First-principles data

| Formula | Symmetry | System | Functional | Remark | Result | experiment |
|---|---|---|---|---|---|---|
| vacancy-ordered double perovskite Cs2SnCl6 | Fm-3m | - | LDA | doubtful | m_h* (harmonic average over directions) 1.626 mₑ | - |
| ZrTiC2 | P4/mmm | - | PET-OMAD-S (machine-learned potential) | - | compression modulus 224 GPa | - |
| ordered BaTe0.5Se0.5 | P4/mmm, tetragonal | - | PET-OMAD-S (machine-learned potential) | - | V/N 38.8 Å³/atom | - |
| Cd2SSe | P-4m2 | - | PBE0@PBE | - | calculated direct gap E_g,dir 2.356 eV | - |
| HgTe | F-43m | - | PBEsol | - | compression modulus 42 GPa | bulk modulus = 42.2 GPa (quoted from Landolt-Börnstein) |
| omeiite (OsAs2) | Pnnm | - | PBEsol | doubtful | CBM effective mass 0.30 mₑ | - |
| Y2C electride | R-3m | - | r²SCAN | - | electronic DOS in a window of about ±0.2 eV centered on the Fermi energy 0.772 states/eV per atom; mean Fermi velocity ⟨v_F⟩ 2.289 10⁵ m/s; intraband plasma frequency ω_p (isotropic average) 2.294 eV; basal-plane Drude plasma energy ħω_p 2.632 eV; directionally averaged resistivity–mean free path product 21.85 10⁻¹⁶ Ω m²; basal-plane ρλ 16.87 10⁻¹⁶ Ω m² | - |
| hcp La | P63/mmc | - | optB88-vdW | doubtful | electronic DOS in a window of about ±0.2 eV centered on the Fermi energy 1.909 states/eV per atom | - |
| gamma-VH2 | Fm-3m | -1.5% biaxial strain in the (001) plane | PBE | - | basal-plane ρλ 7.482 10⁻¹⁶ Ω m²; product of resistivity and electron mean free path along the c direction 6.582 10⁻¹⁶ Ω m²; E_strained − E_unstrained 3.051 meV/atom; average in-plane normal stress (+ tensile, − compressive) -4.974 GPa | - |
| KScO2 | R-3m, rhombohedral | - | PBEsol | - | lowest optical phonon frequency at Γ (imaginary shown as negative) 126.7 cm-1; average lattice thermal conductivity at room temperature 9.099 W m-1 K-1; κ_L perpendicular to c at room temperature 10.35 W m-1 K-1; lattice thermal conductivity parallel to c (300 K) 6.605 W m-1 K-1; lattice thermal conductivity (κ_xx + κ_yy + κ_zz)/3 at room temperature with one isotope per element 9.168 W m-1 K-1 | - |
| Ca4SeO3 | Pm-3m, cubic | - | PBEsol | - | compression modulus 82 GPa | - |
| CdCSe3 | R-3c | - | PBEsol | - | V/N 22.9 Å³/atom | - |